| Crystal | Space group | Case | Functional | Remark | Highest phonon wavenumber at q = 0 (without LO–TO splitting) [cm^-1] | measured |
|---|---|---|---|---|---|---|
| AgTlI₂ | No. 140 | (001)-plane biaxial strain: +1% | PBEsol | without LO-TO splitting | 136 | - |
| Pb₂HgTe₃ | No. 44 | - | PET-OMat-S (machine-learned potential) | without LO-TO splitting | 122 | - |
| AgAlTe₂ | No. 164 | (0001)-plane biaxial strain: +1.5% | PBE | without LO-TO splitting | 257 | - |
| NaCl-type BaS | - | +1% axial strain in the [110] direction | PBEsol | without LO-TO splitting | 149 | unstrained BaS (Fm-3m): highest zone-centre phonon 150 cm⁻¹ (infrared reflection TO mode) |
| MgZnAsI | P3m1 | - | PET-MAD-S 1.6+D3(BJ) (machine-learned potential) | without LO-TO splitting | 365 | - |
| BaCdFeH₆ | No. 216 | - | PBEsol | without LO-TO splitting | 1703 | - |
| cinnabar HgTe | - | (0001)-plane biaxial strain: -1% | PET-OMat-S+D3(BJ) (machine-learned potential) | without LO-TO splitting | 167 | HgTe (zinc blende, F-43m): highest zone-centre phonon 116 cm⁻¹ (film, 1.5 K, resonant Raman scattering) |
| Bi | No. 141 | - | LDA | without LO-TO splitting | 81 | Bi (rhombohedral (A7), R-3m): highest zone-centre phonon 98 cm⁻¹ (Raman) |
| CdHgSTe | No. 156 | (0001)-plane biaxial strain: -1% | Stillinger-Weber (force field) | without LO-TO splitting | 333 | - |
| Pb₂CuO₃ | No. 71 | - | MACE-MPA-0 (machine-learned potential) | without LO-TO splitting | 462 | - |
| ZrGe₃O₈ | No. 65 | - | PBEsol | without LO-TO splitting | 815 | - |
| MgZnO₂ | No. 123 | +3% biaxial strain parallel to (001), zero out-of-plane strain | PBE | without LO-TO splitting | 470 | - |
| HfGe₄SiN₈ | No. 160 | - | PET-OMAD-S (machine-learned potential) | without LO-TO splitting | 955 | - |
| As₂Se₃ | No. 166 | - | PBE+D3(BJ) | without LO-TO splitting | 251 | - |
| Cd2Hg2SeTe3 | Pm | - | Stillinger-Weber (force field) | without LO-TO splitting | 217 | - |
| GaP | R-3m | -1% biaxial strain in the (11-20) plane | r²SCAN+D4 | without LO-TO splitting | 483 | unstrained GaP (zinc blende, F-43m): highest zone-centre phonon 367.3 cm⁻¹ (300 K, Raman scattering) |
| Cd2PI | R3m | - | PBEsol | without LO-TO splitting | 301 | - |
| In3Sn | Cm | - | MACE-MPA-0 (machine-learned potential) | doubtful: it relaxed to a cell whose proportions differ from the given one's by over 8%; without LO-TO splitting | 132 | - |
| wurtzite AlN | P63mc | +1% biaxial strain in the (0001) plane | PBEsol | without LO-TO splitting | 707 | AlN (F-43m): highest zone-centre phonon 646 cm⁻¹ (film, infrared spectroscopic ellipsometry) |
| Ga2PN | P-4m2 | - | MACE-MPA-0 (machine-learned potential) | without LO-TO splitting | 356 | - |
| YbO | No. 225 | - | r²SCAN | without LO-TO splitting | 290 | - |
| HfTi₂TaO₈ | No. 44 | - | MACE-MPA-0 (machine-learned potential) | without LO-TO splitting | 728 | - |
| HfGeO₄ | No. 65 | - | PET-MAD-S 1.6 (machine-learned potential) | without LO-TO splitting | 827 | - |
| Sn4SSe3 | P4/mmm | - | PBEsol | without LO-TO splitting | 165 | - |
| Cs₃BrI₂ | No. 123 | (001)-plane biaxial strain: +1.5% | PBEsol | without LO-TO splitting | 85 | - |
| TaNb₂C₃ | No. 71 | (001)-plane biaxial strain: -2% | r²SCAN | without LO-TO splitting | 630 | - |
| beta-Ti3Au | Pm-3n | - | EAM (force field) | without LO-TO splitting | 371 | - |
| 4H-Ge | P63/mmc | +1.5% biaxial strain in the (10-10) plane | GFN1-xTB (tight binding) | without LO-TO splitting | 226 | unstrained Ge (diamond, Fd-3m): highest zone-centre phonon 300.6 cm⁻¹ (Raman) |
| Li₂AgSb | No. 63 | (001)-plane biaxial strain: +1.6% | PET-MAD-S 1.6 (machine-learned potential) | without LO-TO splitting | 326 | - |
| SrZrO₃ | No. 221 | at a pressure of 20 GPa | PBEsol | doubtful; without LO-TO splitting | 716 | - |
| 1T-TiSe₂ | - | at a pressure of 1.5 GPa | rev-vdW-DF2 | without LO-TO splitting | 308 | - |
| TaZn₂ | No. 227 | - | revPBE | without LO-TO splitting | 350 | - |